Simulation summary

AlRh₅Ti₂ (No. 55), compare: mixture | PBEsol | V_0 (PBEsol) 13.73 Å³/atom | PBEsol formation energy -0.856 eV per atom
Hf₅BN₄ (No. 87), compare: mixture | PBEsol | V_0 (PBEsol) 11.82 Å³/atom | PBEsol formation energy -1.678 eV per atom
Ga₂Cu₉Ca (No. 141), compare: mixture | PBEsol | V_0 (PBEsol) 13.55 Å³/atom | PBEsol formation energy -0.123 eV per atom
Pt₆MnW (No. 123), compare: mixture | PBEsol | V_0 (PBEsol) 14.82 Å³/atom | PBEsol formation energy -0.258 eV per atom | highest PBEsol on-site magnetic moment 3.54 μ_B
Zr₃N (No. 167), compare: mixture | PBEsol | V_0 (PBEsol) 17.66 Å³/atom | PBEsol formation energy -1.020 eV per atom
monoclinic Nb6C5 (C2/m), compare: mixture | PBEsol | V_0 (PBEsol) 11.95 Å³/atom | PBEsol formation energy -0.687 eV per atom [experimental value: volume 12.00 Å³/atom (diffraction)]
WNb₃Se₈ (No. 8), compare: mixture | PBEsol | V_0 (PBEsol) 20.94 Å³/atom | PBEsol formation energy -0.812 eV per atom | highest PBEsol on-site magnetic moment 0.00 μ_B
V₄SiC₂ (No. 63), compare: mixture | PBEsol | V_0 (PBEsol) 10.67 Å³/atom | PBEsol formation energy -0.612 eV per atom
HfTe₃ (No. 11), compare: mixture | PBEsol | V_0 (PBEsol) 27.94 Å³/atom | PBEsol formation energy -0.636 eV per atom
NiYSi (No. 62), compare: structure | PBEsol | V_0 (PBEsol) 16.51 Å³/atom | PBEsol formation energy -0.877 eV per atom
Ni₄Li₃Ge₂ (No. 164), compare: mixture | PBEsol | V_0 (PBEsol) 11.23 Å³/atom | PBEsol formation energy -0.342 eV per atom | highest PBEsol on-site magnetic moment 0.00 μ_B
Hf3Si (P42/n), compare: mixture | PBEsol | V_0 (PBEsol) 19.30 Å³/atom | PBEsol formation energy -0.558 eV per atom
HfMnSb2 (P-3m1), compare: elements | PBEsol | V_0 (PBEsol) 21.37 Å³/atom | PBEsol formation energy -0.226 eV per atom | highest PBEsol on-site magnetic moment 3.07 μ_B
GaAuAg₃ (No. 62), compare: mixture | PBEsol | V_0 (PBEsol) 16.55 Å³/atom | PBEsol formation energy -0.072 eV per atom
rock-salt TiN (Fm-3m), compare: elements | PBEsol | V_0 (PBEsol) 9.29 Å³/atom | PBEsol formation energy -1.920 eV per atom [experimental value: volume 9.49 Å³/atom (diffraction), formation enthalpy -336 kJ/mol (NaCl type, 298 K)]